Computed values

KGa6 (Pm-3m)
functional: N12
remark: without LO-TO splitting
ω_max(Γ): 343 cm⁻¹

TaSi2 (C2/m), -2% uniaxial strain along [001]
functional: PET-OMAD-S (machine-learned potential)
atomic volume: 15.7 Å³ per atom
experimental value: unstrained TaSi2 (P6422): volume 14.47 Å³/atom (diffraction)

HgPbSTe (R3m)
functional: HSE06 hybrid DFT
calculated energy band gap: 0.68 eV

HfZrMn4 (F-43m), spins tetrahedral
functional: DFT-LDA
atomic volume: 13.3 Å³ per atom

Ba4Bi2Se (I4/mmm)
functional: rSCAN
remark: doubtful: it includes the strain energy of another functional's geometry
ΔE_f: -1.32 eV atom⁻¹

CuCNS (P63mc)
functional: DFT (PBEsol)
atomic volume: 16.6 Å³ per atom
experimental value: CuCNS (Pbca): volume 16.53 Å³/atom (diffraction)

Y3InN2 (P63/mmc, #194)
functional: TM
atomic volume: 18.7 Å³ per atom

Cs2IrF5 (P4/mmm, #123)
functional: HSE06 hybrid DFT
remark: doubtful: it includes the strain energy of another functional's geometry
ΔE_f: -2.26 eV atom⁻¹

UFeGa (P-62m, #189)
functional: mBEEF
remark: doubtful
magnetic moment per atom: 0.26 Bohr magnetons per atom

As4S5 (P21/m)
functional: r²SCAN+D4
calculated energy band gap: 2.19 eV

LaMoN3 (Ama2)
functional: evGW0@r²SCAN
photon energy at which the absorption coefficient reaches 10 μm⁻¹: 2.951 eV
optical reflectivity at a wavelength of 589 nm: 25.12 %
real part of the complex refractive index at 589 nm: 3.009
optical constant k at λ = 589 nm: 0.042
real part of the complex refractive index at 193 nm: 2.469
optical constant k at λ = 193 nm: 1.665

Nb2WS4Te2 (P3m1)
functional: r²SCAN-L
DOS near E_F (about ±0.2 eV): 0.861 states/eV per atom

Ti6Al2O (P-3m1, #164)
functional: DFT (PBEsol)
lowest Γ-point phonon frequency excluding acoustic modes (imaginary reported as negative): 82.19 cm⁻¹
optical reflectivity at a wavelength of 589 nm: 55.38 %
real part of the complex refractive index at 589 nm: 3.052
optical constant k at λ = 589 nm: 3.307
real part of the complex refractive index at 193 nm: 1.565
optical constant k at λ = 193 nm: 1.904

C2H3P (Cmc21, #36), under an applied pressure of 3 GPa
functional: r²SCAN+D3(BJ)
remark: without LO-TO splitting
ω_max(Γ): 3047 cm⁻¹

SrPtCu4 (P-6m2, #187)
functional: HSE06 hybrid DFT
remark: doubtful: it includes the strain energy of another functional's geometry
ΔE_f: -0.26 eV atom⁻¹

BaSrMg5Hg5 (Pmmm)
functional: r2SCAN meta-GGA
atomic volume: 25.9 Å³ per atom

PbCd2Te3 (P3m1, #156)
functional: HSE06 hybrid DFT
ΔE_f: -0.46 eV atom⁻¹

BiAs3Se6 (P21/m, #11), under biaxial strain of +0.75% in the (001) plane
functional: HSE06 hybrid DFT
calculated smallest direct gap: 1.252 eV

Sc5Ge3 (P63/mcm), -1.5% biaxial strain in the (0001) plane
functional: HSE06 hybrid DFT
atomic volume: 19.6 Å³ per atom

WMo2TaO8 (P2/m, #10)
functional: DFT (PBEsol)
atomic volume: 11.1 Å³ per atom

Al3SiCP2N (P1)
functional: WC
remark: doubtful: it includes the strain energy of another functional's geometry
ΔE_f: -0.43 eV atom⁻¹

Ag7Cu (C2/m, #12)
functional: r2SCAN meta-GGA
bulk modulus K: 108 GPa

PtAgRu6 (P2/m, #10)
functional: DFT (PBEsol)
crystallographic density D_x: 13.54 g/cc
mean distance to the closest neighbouring atom: 2.631 Å
lattice parameter a: 4.670 Å
b: 2.690 Å
c: 9.017 Å
β (conventional cell): 100.0 °

BaYO6I (P312, #149)
functional: SevenNet-0 (machine-learned potential)
remark: without LO-TO splitting
ω_max(Γ): 628 cm⁻¹